DFT results

crystal	symmetry	system	theory	result	experiment
orthorhombic Ba2In2O5	-	-	HSE06 hybrid DFT	calculated least direct gap 2.19 eV	optical gap 2.94 eV (at an unstated temperature, by diffuse reflectance spectroscopy, on a polycrystal)
La2SeS2	P-3m1	compare: structure	PBE against the same structure	energy in PBE above the lower structure in its try's report 9 meV per atom	-